DFT results

* tetragonal Al1 Na1 Si1 (space group P4/nmm), (001) plane strained biaxially by -1%: GGA-PBEsol volume per atom 20.2 Å3/atom; vs observed: unstrained Al1 Na1 Si1 (P4/nmm): volume 21.03 Å³/atom (diffraction)
* rhombohedral Al1 In1 Mg1 O4 (space group R3m): GGA-PBEsol volume per atom 11.2 Å3/atom
* orthorhombic ordered Ga0.5Al0.5P0.5Sb0.5 (space group Pmm2), -2.4% uniaxial strain parallel to [010]: GGA-PBEsol volume per atom 24.0 Å3/atom
* tetragonal ordered Al0.5Ga0.5P (space group P-4m2): PET-OMat-S (machine-learned potential) volume per atom 20.9 Å3/atom
* cubic niobium carbide (NbC) (space group Pm-3m): LDA volume per atom 13.3 Å3/atom; vs observed: NbC (Fm-3m): volume 11.16 Å³/atom (diffraction)
* molybdenum (Mo): WC volume per atom 15.5 Å3/atom; vs observed: volume 15.59 Å³/atom (diffraction)
* cubic ordered Zn0.25Hg0.75S (space group P-43m): GGA-PBEsol volume per atom 23.7 Å3/atom
* orthorhombic zinc oxide (ZnO) (space group Cmc21): PET-OMAD-S (machine-learned potential) volume per atom 11.8 Å3/atom; vs observed: ZnO (P63mc): volume 11.90 Å³/atom (293 K, diffraction)
* barium-I, under 1.5 GPa pressure: GGA-PBEsol volume per atom 51.0 Å3/atom; vs observed: Ba (Im-3m) at ambient pressure: volume 63.44 Å³/atom (300 K, diffraction)
* cubic O1 S3 Sr4 (space group Pm-3m): LDA volume per atom 24.0 Å3/atom
* C54-titanium disilicide, under 4 GPa pressure: MACE-MPA-0 (machine-learned potential) volume per atom 13.6 Å3/atom; vs observed: TiSi2 (Fddd) at ambient pressure: volume 14.14 Å³/atom (diffraction)
* hexagonal Ag2 Au1 In1 (space group P-6m2): r²SCAN volume per atom 18.9 Å3/atom
* cubic yttrium phosphide (YP) (space group Fm-3m): PET-OMat-S (machine-learned potential) volume per atom 22.8 Å3/atom; vs observed: volume 22.69 Å³/atom (diffraction)
* Cs3BrCl2 (space group P-3m1): GGA-PBEsol volume per atom 35.3 Å3/atom
* KO3Cl phase II (space group R3m): MS2 volume per atom 16.7 Å3/atom; vs observed: KO3Cl (P21/m): volume 17.05 Å³/atom (diffraction)
* orthorhombic C2 Ni1 Y1 (space group Amm2): PET-OMat-S (machine-learned potential) volume per atom 12.2 Å3/atom
* D022 titanium trialuminide, -1% uniaxial strain parallel to [110]: GGA-PBE volume per atom 15.8 Å3/atom
* zincblende cadmium selenide: vdW-DF-cx volume per atom 28.6 Å3/atom; vs observed: CdSe (P63mc): volume 28.05 Å³/atom (diffraction)
* tetragonal rubidium azide (RbN3) (space group P4/mmm): SCAN volume per atom 19.1 Å3/atom
* fluorite-type AuGa2, +3% uniaxial strain parallel to [001]: GGA-PBEsol volume per atom 18.9 Å3/atom; vs observed: unstrained AuGa2 (Fm-3m): volume 18.57 Å³/atom (diffraction)
* tetragonal ordered In0.5Ga0.25Al0.25Sb (space group P-42m): r2SCAN+rVV10 volume per atom 31.7 Å3/atom
* rutile hafnium oxide: GGA-PBE volume per atom 12.7 Å3/atom; vs observed: HfO2 (P21/c): volume 11.53 Å³/atom (diffraction)
* trigonal Ga1 N2 Y1 (space group P3m1): MACE-MPA-0 (machine-learned potential) volume per atom 15.3 Å3/atom
* silver (Ag): GGA-PBEsol volume per atom 16.6 Å3/atom; vs observed: volume 17.06 Å³/atom (diffraction)
* tetragonal C1 Ge2 (space group I41/amd): PET-OMAD-S (machine-learned potential) volume per atom 15.1 Å3/atom
* tetragonal Al2 B1 Ga1 N4 (space group I-42m): AM05 volume per atom 9.4 Å3/atom
* CsCl-type RhY: revPBE volume per atom 20.6 Å3/atom; vs observed: volume 19.77 Å³/atom (diffraction)
* B1 lithium chloride: PBE+D3(BJ) volume per atom 15.9 Å3/atom; vs observed: volume 17.00 Å³/atom (diffraction)
* trigonal Ga3 Ni2 (space group P-3m1): PET-OMAD-S (machine-learned potential) volume per atom 13.5 Å3/atom; vs observed: volume 13.89 Å³/atom (diffraction)
* antifluorite sodium telluride: r²SCAN volume per atom 32.3 Å3/atom; vs observed: volume 32.42 Å³/atom (diffraction)
* trigonal Ag1 Au1 In1 Sn1 (space group P3m1): GGA-PBEsol volume per atom 22.1 Å3/atom
* ZnTe (space group F-43m): GGA-PBEsol volume per atom 27.9 Å3/atom; vs observed: volume 28.08 Å³/atom (diffraction)